First-principles data

NaLiSe₂ [P6̄m2] | HISS | cell volume per atom: 23.2 Å³ per atom
A15 Ta₃Au, +1% biaxial strain in the (001) plane | TM | cell volume per atom: 17.8 Å³ per atom [experiment: unstrained Ta3Au (Pm-3n): volume = 17.78 Å³/atom (diffraction)]